MnTiF6 (space group R-3) by hybrid DFT (HSE06) -> calculated electronic band gap 4.0 eV
CaF2-type NiSi2, +0.75% biaxial strain in the (110) plane by MACE-MPA-0 (machine-learned potential) -> V/N 14 Å³ per atom [measured: unstrained NiSi2 (Fm-3m): volume 13.17 Å³/atom (diffraction)]